formula; space group; system; functional; remark; result; experimental value
HgS; No. 152; -; PBEsol; without LO-TO splitting; highest-frequency Γ mode without LO–TO splitting 224 cm⁻¹; highest zone-centre phonon = 342 cm⁻¹ (Raman and infrared spectroscopy)
ZrNbN; No. 156; -; PBE; -; calculated E_g 0.00 eV; -
AlB2-type TaB2; -; -; PBEsol; -; bulk modulus K 320 GPa; bulk modulus = 336.3 GPa (AlB2-type hexagonal, powder, equation of state from high-pressure X-ray diffraction)
CsCl-type LaCd; Pm-3m; at 3 GPa; PBEsol; -; "DOS near E_F (about ±0.2 eV) 1.212 states/eV per atom; average band velocity magnitude at E_F 3.597 10⁵ m/s; Hill shear modulus 18.63 GPa; polycrystalline Young's modulus (Hill) 50.85 GPa; C11 69.07 GPa; C12 59.55 GPa"; -
HgAs2O6; P-31m; -; PBEsol; -; "Hill shear modulus 42.15 GPa; polycrystalline Young's modulus (Hill) 114.8 GPa; C11 299.2 GPa; C12 145.8 GPa; C13 77.23 GPa; C33 154.0 GPa"; -
SiSn; P-6m2; -; LDA; -; atomic volume 26.2 Å3/atom; -
rock-salt TiC; Fm-3m; +2.4% biaxial strain in the (001) plane; r²SCAN; -; atomic volume 10.5 Å3/atom; unstrained TiC (Fm-3m): volume = 10.13 Å³/atom (diffraction)
zinc blende AlP; No. 216; -; PBEsol; -; calculated smallest valence-to-conduction band gap at the same k-point 3.125 eV; smallest direct gap = 3.63 eV (zincblende, at zone centre, extrapolated to 0 K)
InAl2N3; No. 156; -; PBE0; -; calculated smallest valence-to-conduction band gap at the same k-point 3.022 eV; -
LaAu2B2; No. 139; -; r2SCAN+rVV10; -; ρλ product along [001] 12.77 10⁻¹⁶ Ω m²; -
ilmenite-type MgGeO3; R-3; -; BLYP; -; calculated smallest valence-to-conduction band gap at the same k-point 4.058 eV; MgGeO3 (Pbca): optical gap = 5.68 eV (polycrystal, 295 K, diffuse reflectance)
Ti3CdC; Pm-3m; -; PBEsol; -; formation energy per atom -0.51 eV/atom; -
K2Te; No. 225; -2% biaxial strain in the (001) plane; PBE; -; electron effective mass 0.29 m_e; -
rhombohedral GeTe; -; -; SevenNet-l3i5 (machine-learned potential); -; atomic volume 28.4 Å3/atom; GeTe (Fm-3m): volume = 27.27 Å³/atom (diffraction)
γ-ZrH; -; +1.5% shear strain between [001] and [100]; PBEsol; -; "mean nearest-neighbour distance 2.023 Å; shortest Zr–neighbor distance in the first coordination shell 2.023 Å; distance from zirconium to the furthest atom in its first coordination sphere 2.028 Å"; -
VCr; Pm-3m; -; SevenNet-l3i5 (machine-learned potential); -; alloy formation energy referenced to the Im-3m phases of vanadium and chromium -141.3 meV per atom; -